Computed values

- Mg7Zn [No. 187]: DFT-PBEsol calculated VBM–CBM gap 0.00 eV
- LaNi4Ag [No. 216]: PBEsol+U cell volume per atom 14.3 Å3/atom
- D022 TaNi3 [No. 139]: BEEF-vdW cell volume per atom 12.5 Å3/atom [lab value: volume = 12.26 Å³/atom (diffraction)]
- TiCo4Cu3 [No. 139]: PET-OMat-S (machine-learned potential) B0 163 GPa